Ca2CuSbO4 (space group P4/mmm), at 5 GPa by GGA-PBE → lattice parameter along the a axis 4.130 Å, lattice constant c 6.209 Å, crystal density 5.165 g/cc, average nearest-neighbor distance 2.174 Å, smallest first-neighbour distance of antimony 2.065 Å, maximum first-shell bond length around antimony 2.065 Å
ZrCrSi₂ (space group Immm) by GGA-PBE → lattice parameter along the a axis 5.100 Å, lattice parameter b 8.016 Å, lattice constant c 17.48 Å
SbNbS4 (space group P-6m2) by PBE+D3(BJ) → lattice parameter along the a axis 3.414 Å, lattice constant c 11.95 Å, crystal density 4.718 g/cc, average nearest-neighbor distance 2.558 Å
SnSi₂CGe₂ (space group Imm2), under biaxial strain of -1.2% in the (001) plane by GGA-PBEsol → lattice parameter along the a axis 3.573 Å, lattice parameter b 3.790 Å, lattice constant c 16.64 Å, crystal density 4.894 g/cc, average nearest-neighbor distance 2.214 Å, smallest first-neighbour distance of silicon 2.015 Å
KLi₂CrO₃ (space group Pnma) by PBE+U → lattice parameter along the a axis 6.581 Å, lattice parameter b 6.191 Å, lattice constant c 8.731 Å
CsCl-type cesium bromide by GGA-PBE → lattice parameter along the a axis 4.394 Å, crystal density 4.166 g/cc, average nearest-neighbor distance 3.805 Å [experiment: a = 4.29 Å (cubic CsCl type, quoted experimental value), density = 4.44 g/cm³ (cubic)]
lanthanum scandate (space group P3m1), 12 GPa by GGA-PBEsol → lattice parameter along the a axis 3.621 Å, lattice constant c 5.515 Å, crystal density 6.149 g/cc, average nearest-neighbor distance 2.149 Å, smallest first-neighbour distance of lanthanum 2.276 Å, maximum first-shell bond length around lanthanum 2.593 Å [experiment: LaScO3 (perovskite, Pnma) at ambient pressure: density = 5.786 g/cm³ (from unit-cell volume)]
ordered Sn₀.₅Si₀.₅C (space group P-4m2), under biaxial strain of -1.5% in the (110) plane by GGA-PBEsol → lattice parameter along the a axis 3.300 Å, lattice constant c 4.648 Å, crystal density 5.605 g/cc, average nearest-neighbor distance 1.970 Å, smallest first-neighbour distance of silicon 1.917 Å, maximum first-shell bond length around silicon 1.917 Å
CdMnTi₂O₆ (space group R3), under biaxial strain of -0.75% in the (0001) plane by GGA-PBE → lattice parameter along the a axis 5.186 Å, lattice constant c 14.71 Å, crystal density 5.220 g/cc, average nearest-neighbor distance 1.941 Å, smallest first-neighbour distance of manganese 2.095 Å, maximum first-shell bond length around manganese 2.284 Å
Ru₂RhCo (space group Pmm2), under biaxial strain of +3% in the (001) plane by GGA-PBEsol → lattice parameter along the a axis 2.745 Å, lattice parameter b 4.289 Å, lattice constant c 4.481 Å, crystal density 11.46 g/cc, average nearest-neighbor distance 2.596 Å, smallest first-neighbour distance of cobalt 2.604 Å
EuFe₆Ga₂Ge₄ (space group P6/mmm) by PBE+U → lattice parameter along the a axis 5.078 Å, lattice constant c 8.340 Å
MnPt₅Ni₆ (space group P4/mmm) by r2SCAN meta-GGA → lattice parameter along the a axis 2.717 Å, lattice constant c 21.13 Å, crystal density 14.72 g/cc, average nearest-neighbor distance 2.594 Å, smallest first-neighbour distance of platinum 2.607 Å, maximum first-shell bond length around platinum 2.717 Å
Sr₂HfTiO₆ (space group Fm-3m) by GGA-PBE → lattice parameter along the a axis 8.094 Å, crystal density 6.232 g/cc, average nearest-neighbor distance 2.160 Å, smallest first-neighbour distance of oxygen 1.971 Å, maximum first-shell bond length around oxygen 2.076 Å
eta-MgZn₂ (space group P6₃/mmc) by GGA-PBE → lattice parameter along the a axis 5.242 Å, lattice constant c 8.452 Å, crystal density 5.121 g/cc, average nearest-neighbor distance 2.728 Å [experiment: a = 5.22, c = 8.56 Å (MgZn2 type (C14)); MgZn2 (η', distorted Ni2In (B8_2) type, P21/m): density = 4.34 g/cm³ (density from lattice constants, precipitate in Al-Zn-Mg alloy, electron diffraction)]
BaCaZr₂O₆ (space group Imm2) by GGA-PBE → lattice parameter along the a axis 5.908 Å, lattice parameter b 8.227 Å, lattice constant c 5.855 Å, crystal density 5.320 g/cc, average nearest-neighbor distance 2.188 Å, shortest distance between zirconium and a neighbouring atom 2.092 Å
Eu₂SrCo₆P₆ (space group Immm) by PBE+U → lattice parameter along the a axis 3.772 Å, lattice parameter b 11.32 Å, lattice constant c 11.49 Å